Calculated properties

GFN1-xTB (tight binding) run on rock-salt PbSe (space group Fm-3m), -1% biaxial strain in the (110) plane finished: volume = 25.7 Å³ per atom; vs lab value: unstrained PbSe (Fm-3m): volume = 28.71 Å³/atom (diffraction)
r2SCAN run on Ir5Al4Ge (space group P4/mmm), -2% uniaxial strain along [110] finished: volume = 13.6 Å³ per atom